Simulation summary

At the r²SCAN+U level, In2Cu2O5 in Pna21, no. 33 shows a shear elastic modulus of 59 GPa and an E of 157 GPa.

At the r2SCAN meta-GGA level, InFeRh2 in Fm-3m, no. 225 shows an enthalpy of formation of -0.4 eV atom⁻¹.

At the r²SCAN+rVV10 level, BiInSe3 in P3 (no spin) shows a theoretical density of 6.50 g/cm3 and a cohesive energy of the solid of 3.20 eV atom⁻¹.

At the r²SCAN+rVV10 level, Bi3Cr2 in Immm, no. 71 shows a largest atomic magnetic moment of 3.41 Bohr magnetons, a saturation magnetisation μ_0M_s of 0.00 T, a spin polarization ratio at the Fermi energy (absolute value) of 0.00 % and an energy change from FM to the most stable non-FM ordering of -310 meV per magnetic atom.

According to HSE06+D3, RuO3 in P21/c has a theoretical density of 5.60 g/cm3.

At the r2SCAN meta-GGA level, Ga2SrGeN4 in P6122, no. 178 shows a magnetic moment per atom of 0.0 Bohr magnetons per atom.

According to r2SCAN meta-GGA, Al2WN4 in P21/c has an enthalpy of formation of -1.0 eV atom⁻¹.

At the r²SCAN+DMFT at 600 K with a fixed double counting, paramagnetic level, Th4FeCoC4H2 in Pmmm, no. 47 (double counting: fixed, bands: r2scan, kelvin: 600) shows a band gap of the paramagnetic state from DMFT of 0.0 eV, a largest long-lived local moment along one axis in paramagnetic DMFT of 1.81 Bohr magnetons and a maximum instantaneous local moment along a single axis (DMFT) of 2.30 Bohr magnetons.

At the r2SCAN meta-GGA level, CoY in I41/amd, no. 141 shows an enthalpy of formation of -0.1 eV atom⁻¹.

According to r2SCAN meta-GGA, Fe6Ni5SiO16 in P2/m, no. 10 has a largest atomic magnetic moment of 3.83 Bohr magnetons, a saturation magnetisation μ_0M_s of 0.00 T and an energy change from FM to the most stable non-FM ordering of -249 meV per magnetic atom.

According to r²SCAN+DMFT at 600 K with a fixed double counting, paramagnetic, RuMn3Sc2 in P63/mmc, no. 194 (double counting: fixed, bands: r2scan, kelvin: 600) has a band gap of the paramagnetic state from DMFT of 0.0 eV, a mass renormalisation factor within DMFT of 1.45, a γ per formula unit (DMFT) of 30.7 mJ/(mol K²), a largest long-lived local moment along one axis in paramagnetic DMFT of 0.51 Bohr magnetons and a maximum instantaneous local moment along a single axis (DMFT) of 2.07 Bohr magnetons.

At the r²SCAN+U level, Zn2Mn3O8 in P4332 shows a V/N of 11 Å^3/atom.

At the r²SCAN+DMFT at 600 K with a fixed double counting level, Hf3Co4Ru2Sn3 in I4/mmm (double counting: fixed, bands: r2scan, kelvin: 600) shows a smaller of the magnetic-ion shares of the valence and conduction band edge states in DMFT, taken as 0 when no gap exists or a wide band sets it of 0.00 %.

At the r2SCAN meta-GGA level, the (110) surface of GaCoMn2 in P42/mnm, no. 136 shows a specific surface energy of 1.9 J/m².

At the HSE06 hybrid DFT level, GaCuBaP2 in P21/c, no. 14 shows a V/N of 21 Å^3/atom.

According to r²SCAN+U+rVV10, SnFeSe2O6 in P-1, no. 2 has a V/N of 14 Å^3/atom.

At the r²SCAN+U level, Mo2AlFeNa2O10 in P-1, no. 2 shows an incompressibility of 114 GPa.

At the LAK level, Sr2Mg3ZnP4 in Pm shows a calculated minimum direct energy gap of 1.91 eV and a bandgap calculated with spin–orbit coupling (SOC) of 1.90 eV.

At the r2SCAN meta-GGA level, Co2KN2 in I4/mcm, no. 140 shows a lowest optical phonon frequency at Γ of 74 1/cm and a frequency of the highest optical mode at q = 0 neglecting LO–TO splitting of 958 1/cm.

According to PBEsol+DMFT at 600 K with a fixed double counting, Fe2NiSe3 in R-3c, no. 167 has a smaller of the magnetic-ion shares of the valence and conduction band edge states in DMFT, taken as 0 when no gap exists or a wide band sets it of 0.00 %.

At the DFT (PBEsol) level, HfMo4C5 in R-3m shows a V/N of 10 Å^3/atom.

At the r²SCAN+rVV10 level, La2ZnNiS6 in P-1 shows a V/N of 20 Å^3/atom.

At the r2SCAN meta-GGA level, Pd12Co4S7 in I-43m, no. 217 shows a shear elastic modulus of 40 GPa and an E of 109 GPa.

According to r2SCAN meta-GGA, the (0001) surface of Cr4NbC3 in R-3m, no. 166 has a specific surface energy of 1.8 J/m².

Measurements on NbN (Fm-3m) find a volume of 10.47 Å³/atom (diffraction). At the r2SCAN meta-GGA level, niobium nitride in P-62m, no. 189 shows a V/N of 11 Å^3/atom.

According to r²SCAN+rVV10, OsSbSe in P21, no. 4 has an incompressibility of 145 GPa.

According to r²SCAN+rVV10, AgCuPtS2 in P21/m has a V/N of 17 Å^3/atom.

According to r2SCAN meta-GGA, RuBaI6 in P-1, no. 2 has a theoretical density of 5.39 g/cm3, an E_hull (compound itself excluded from the hull) of 95 meV per atom, a cohesive energy of the solid of 2.75 eV atom⁻¹ and a DOS at the Fermi level of 0.28 per eV per atom.

According to r2SCAN meta-GGA, Nb12CrO12 in Im-3m, no. 229 has a largest atomic magnetic moment of 3.23 Bohr magnetons, a saturation magnetisation μ_0M_s of 0.12 T, a spin polarization ratio at the Fermi energy (absolute value) of 26 % and an energy change from FM to the most stable non-FM ordering of 13 meV per magnetic atom.

According to r²SCAN+U, InNiO3 in Cmcm, no. 63 has a theoretical density of 6.55 g/cm3, an E_hull (compound itself excluded from the hull) of 118 meV per atom and a DOS at the Fermi level of 0.04 per eV per atom.

At the r2SCAN meta-GGA level, Ca2MnGeO6 in P21/c (remark: the magnetic order is undecided) shows a largest atomic magnetic moment of 2.49 Bohr magnetons, a saturation magnetisation μ_0M_s of 0.34 T and an energy change from FM to the most stable non-FM ordering of 0.0 meV per magnetic atom.

At the r²SCAN+U level, MnTiO4H2 in Fdd2, no. 43 shows a V/N of 9 Å^3/atom.